Calculations on SnHf2 (space group I4/mcm) with PET-OMat-S (machine-learned potential) yield an elastic stiffness c44 of 62.61 GPa, a Voigt-Reuss-Hill Poisson ratio ν_VRH of 0.281, a polycrystalline longitudinal sound velocity of 3.954 km/s, a shear sound speed (polycrystalline) of 2.182 km/s and a Debye temperature from elastic constants of 256.8 K.
Calculations on MgSnSbBi (space group R3m) with PET-OMat-S (machine-learned potential) yield an elastic stiffness c44 of 8.40 GPa, a Voigt-Reuss-Hill Poisson ratio ν_VRH of 0.385, a polycrystalline longitudinal sound velocity of 2.734 km/s, a shear sound speed (polycrystalline) of 1.185 km/s and a Debye temperature from elastic constants of 119.2 K.
Calculations on V2WTaGe2 (space group P4mm) with PET-MAD-S 1.6 (machine-learned potential) (remark: doubtful: the cell is unstable against strain in DFT) yield an elastic stiffness c44 of 85.47 GPa and a Voigt-Reuss-Hill Poisson ratio ν_VRH of 0.389.
With PET-OMat-S (machine-learned potential), we obtain for vanadium aluminum carbide (space group R3m) an elastic stiffness c44 of 129.9 GPa, a Voigt-Reuss-Hill Poisson ratio ν_VRH of 0.204, a polycrystalline longitudinal sound velocity of 8.286 km/s, a shear sound speed (polycrystalline) of 5.053 km/s and a Debye temperature from elastic constants of 725.1 K. As measured, V2AlC (211 MAX phase, P63/mmc) has a Poisson's ratio of 0.2. As measured, V2AlC (P63/mmc) has a longitudinal speed of sound of 7.989 km/s (polycrystal, ultrasonic speeds of sound), a transverse speed of sound of 4.91 km/s (by ultrasonic pulse echo, on a polycrystal) and a Debye temperature of 658 K (polycrystal, calorimetric, low-temperature heat capacity).
With PET-OMat-S (machine-learned potential), we obtain for Sn2IrRhBa (space group I-4m2) an elastic stiffness c44 of 33.83 GPa, a Voigt-Reuss-Hill Poisson ratio ν_VRH of 0.290, a polycrystalline longitudinal sound velocity of 3.260 km/s, a shear sound speed (polycrystalline) of 1.773 km/s and a Debye temperature from elastic constants of 202.1 K.
With PET-OMAD-S (machine-learned potential), we obtain for Mo2Si3C5 (space group R3m) an elastic stiffness c44 of 57.96 GPa, a Voigt-Reuss-Hill Poisson ratio ν_VRH of 0.320, a polycrystalline longitudinal sound velocity of 8.233 km/s, a shear sound speed (polycrystalline) of 4.234 km/s and a Debye temperature from elastic constants of 631.1 K.
Calculations on AgCuSc (space group I4mm) with PET-OMat-S (machine-learned potential) yield an elastic stiffness c44 of 48.75 GPa and a Voigt-Reuss-Hill Poisson ratio ν_VRH of 0.318.
With PET-MAD-S 1.6 (machine-learned potential), we obtain for MgGa4P4S (space group R3m) an elastic stiffness c44 of 31.42 GPa, a Voigt-Reuss-Hill Poisson ratio ν_VRH of 0.266, a polycrystalline longitudinal sound velocity of 5.896 km/s, a shear sound speed (polycrystalline) of 3.331 km/s and a Debye temperature from elastic constants of 401.3 K.
Calculations on AlZn2NaS4 (space group I-42m) with MACE-MPA-0 (machine-learned potential) yield an elastic stiffness c44 of 31.79 GPa, a Voigt-Reuss-Hill Poisson ratio ν_VRH of 0.341, a polycrystalline longitudinal sound velocity of 5.320 km/s, a shear sound speed (polycrystalline) of 2.611 km/s and a Debye temperature from elastic constants of 313.6 K.
With PET-OMAD-S (machine-learned potential), we obtain for ScLiTe2 (space group P-3m1) an elastic stiffness c44 of 26.79 GPa, a Voigt-Reuss-Hill Poisson ratio ν_VRH of 0.186, a polycrystalline longitudinal sound velocity of 3.648 km/s, a shear sound speed (polycrystalline) of 2.266 km/s and a Debye temperature from elastic constants of 255.5 K.
With PET-OMat-S (machine-learned potential), we obtain for Cu3CoMg2 (space group R-3m) an elastic stiffness c44 of 38.31 GPa, a frequency of the highest optical mode at Γ in the computed cell of 318.3 1/cm, a Voigt-Reuss-Hill Poisson ratio ν_VRH of 0.299, a polycrystalline longitudinal sound velocity of 5.178 km/s, a shear sound speed (polycrystalline) of 2.772 km/s and a Debye temperature from elastic constants of 382.4 K.
With SevenNet-0 (machine-learned potential), we obtain for lithium tetraselenophosphate (space group I-42m) an elastic stiffness c44 of 8.57 GPa, a Voigt-Reuss-Hill Poisson ratio ν_VRH of 0.369, a polycrystalline longitudinal sound velocity of 3.147 km/s, a shear sound speed (polycrystalline) of 1.435 km/s and a Debye temperature from elastic constants of 167.1 K.